| Formula | Space group | Case | Method | Remark | Result | lab value |
|---|---|---|---|---|---|---|
| WNbNaO<sub>6</sub> | No. 113 | (001) biaxial strain, ε = -1% | r2SCAN | - | hole mass (harmonic mean over directions) 3.023 m_e; energy relative to the unstrained cell 2.449 meV/atom; mean in-plane stress, positive in tension -2.810 GPa | - |
| Sn<sub>4</sub>AtI<sub>7</sub> | No. 8 | - | rVV10 | - | hole mass (harmonic mean over directions) 0.539 m_e | - |
| Ga<sub>2</sub>F<sub>3</sub> | No. 12 | at a pressure of 16 GPa | MS-PBEl | - | hole mass (harmonic mean over directions) 1.129 m_e | - |
| 3R-molybdenum disulphide | - | under +3% shear between [1-100] and [0001] | LDA | - | hole mass (harmonic mean over directions) 0.653 m_e; energy relative to the unstrained cell 1.388 meV/atom; shear stress 0.921 GPa | unstrained MoS2 (2H, P63/mmc): hole mass = 0.8 m_e (in the basal plane, 20 K, ARPES) |
| Na3AsS4 | I-43m | - | r2SCAN | - | hole mass (harmonic mean over directions) 0.995 m_e | - |
| Ti3Ni3Ge2Si | Imm2 | - | r2SCAN | - | hole mass (harmonic mean over directions) 0.844 m_e | - |
| C16H11BrO | P1 | - | r2SCAN+D3(BJ) | - | hole mass (harmonic mean over directions) 2.603 m_e | - |
| C<sub>10</sub>H<sub>10</sub>Cl<sub>2</sub>HgN<sub>6</sub>O<sub>2</sub> | No. 2 | - | rVV10 | doubtful | hole mass (harmonic mean over directions) 1.731 m_e | - |